DFT results

Within PBE0, Lu5B3O12 (P6_3/m) is found to have a calculated lowest direct bandgap of 4.80 eV, a volumetric mass density of 8.23 g/cm^3 and an E_compound − E_competing phases of 124 meV atom⁻¹.
Within PBE, LaHfSbO6 (P-31c) is found to have a calculated lowest direct bandgap of 3.58 eV.
antifluorite Li2Se (Fm-3m) was studied in HSE06, where its calculated lowest direct bandgap equals 4.39 eV.
Within HSE06, Na2PdO3 (C2/m) is found to have a calculated lowest direct bandgap of 3.00 eV.
Within HSE06, Pb2HgF6 (P-62m) is found to have a calculated lowest direct bandgap of 4.35 eV.
Within HSE06, LiSb3O4Br2 (Amm2) is found to have a calculated lowest direct bandgap of 3.50 eV.
K2NaAs7 (Cc) was studied in HSE06, where its calculated lowest direct bandgap equals 2.06 eV.
Within r2SCANh, Lu4Hf3O12 (P-1) is found to have a calculated lowest direct bandgap of 5.97 eV, a calculated band-gap energy (incl. SOC) of 5.93 eV, a volumetric mass density of 9.91 g/cm^3 and an E_compound − E_competing phases of -20 meV atom⁻¹.
Within HSE06, Ta3As2O10F (C2) is found to have a calculated lowest direct bandgap of 4.64 eV.
Within HSE06, CsSnBr3 (I4/mcm) is found to have a calculated lowest direct bandgap of 0.93 eV.
Within r2SCANh, NaGaTe2 (I4/mcm) is found to have a calculated lowest direct bandgap of 1.21 eV and a volumetric mass density of 4.97 g/cm^3.
Within r2SCAN+rVV10, Pb4O(BO3)(PO4) (P2_1/c) is found to have a calculated lowest direct bandgap of 3.35 eV.
ZnAlS2Br (P3m1) was studied in r2SCAN+rVV10, where its calculated lowest direct bandgap equals 1.30 eV.
NaPbAsTe3 (Cm) was studied in HSE06, where its calculated lowest direct bandgap equals 1.33 eV.
CsBrCl2 (Pa-3) was studied in HSE06, where its calculated lowest direct bandgap equals 3.99 eV.
Within r2SCAN+U+rVV10, Mn4AsCl5 (P-1) is found to have a calculated lowest direct bandgap of 2.34 eV.
KRuO3 (R-3) was studied in r2SCANh, where its calculated lowest direct bandgap equals 1.94 eV and its volumetric mass density equals 4.33 g/cm^3.
Within HSE06, Li2CdO2 (Fdd2) is found to have a calculated lowest direct bandgap of 3.24 eV and a volumetric mass density of 4.82 g/cm^3.
Within HSE06, Cs3AuO2 (P4_2/mnm) is found to have a calculated lowest direct bandgap of 3.23 eV.
Within HSE06, SnO (R3c) is found to have a calculated lowest direct bandgap of 2.45 eV. Measurements on SnO (P4/nmm) find a smallest direct gap of 2.27 eV.
Within HSE06, stephanite (Ag5SbS4) is found to have a calculated lowest direct bandgap of 1.57 eV. In experiments on Ag5SbS4 (Cmc21), the band gap is 1.62 eV (stephanite, powder, diffuse reflectance spectroscopy).
gamma-Fe2SiO4 (Fd-3m) was studied in HSE06, where its calculated lowest direct bandgap equals 3.21 eV and its volumetric mass density equals 4.85 g/cm^3. Experimentally, it has a density of 4.848 g/cm³ (spinel, from X-ray cell).
Cs4ThO4 (I4/mmm) was studied in r2SCAN, where its calculated lowest direct bandgap equals 2.76 eV.
BiCuOS (P4/nmm) was studied in HSE06, where its calculated lowest direct bandgap equals 1.58 eV, its volumetric mass density equals 8.31 g/cm^3 and its E_compound − E_competing phases equals -38 meV atom⁻¹. Experiment gives it a band gap of 1.07 eV (powder, infrared diffuse reflectance).
defect chalcopyrite CdAl2Te4 (I-4) was studied in HSE06, where its calculated lowest direct bandgap equals 2.53 eV, its volumetric mass density equals 4.86 g/cm^3 and its E_compound − E_competing phases equals -24 meV atom⁻¹. Experiment gives it a density of 5.1 g/cm³ (defect chalcopyrite, structure assignment uncertain).
Within r2SCAN+D4, Bi3Al2Te3I2Br7 (Cm) is found to have a calculated lowest direct bandgap of 2.11 eV.
Na2AgCoF6 (P2_1/c) was studied in r2SCAN, where its calculated lowest direct bandgap equals 2.21 eV.
Ba2FeWO6 (Fm-3m) was studied in r2SCAN+U, where its calculated lowest direct bandgap equals 1.59 eV.
Within r2SCAN, Al3SiO6F (R3m) is found to have a calculated lowest direct bandgap of 5.28 eV.
Ba3PoO6 (P2_1/c) was studied in r2SCANh, where its calculated lowest direct bandgap equals 3.37 eV and its volumetric mass density equals 6.64 g/cm^3.
Within r2SCANh, Rb2NaOsO6 (Fmm2) is found to have a calculated lowest direct bandgap of 2.48 eV and a volumetric mass density of 5.19 g/cm^3.
alpha-CdP2 was studied in HSE06, where its calculated lowest direct bandgap equals 2.46 eV. Experiment gives CdP2 (P43212) a band gap of 2.02 eV (single crystal, 293 K).